Calculated properties

| Crystal | Space group | measured | Functional | Atomic volume [A^3/atom] |
|---|---|---|---|---|
| BaSr$_{2}$SiO$_{5}$ | I4/mcm | - | r²SCAN | 14.9 |
| W$_{9}$P | Pmm2 | - | GGA-PBE | 15.8 |
| Y$_{2}$Fe$_{3}$Ni | R$\bar{3}$m | - | r²SCAN | 16.4 |
| Ti$_{2}$Cu$_{5}$In | R$\bar{3}$m | - | r²SCAN | 13.7 |
| Sc2CoSb2 | Pn-3m | - | r²SCAN | 22.1 |
| GdCuOSe | P4/nmm | - | r²SCAN | 16.7 |
| defect chalcopyrite CdAl2S4 | I-4 | volume = 22.82 Å³/atom (diffraction) | r2SCANh | 22.7 |
| Ce$_{2}$B$_{3}$C$_{2}$ | Cmmm | - | GGA-PBE | 12.8 |
| copper iron sulfide | R3m | CuFeS2 (I-42d): volume = 18.22 Å³/atom (diffraction) | r²SCAN | 18.1 |
| Ti2Ni3Ga | P-3m1 | - | r²SCAN | 12.8 |
| Sr$_{2}$ZnO$_{2}$Cl$_{2}$ | I4/mmm | - | r2SCAN+rVV10 | 17.7 |
| Cs$_{2}$SF$_{6}$ | Fm$\bar{3}$m | - | r²SCAN | 20.3 |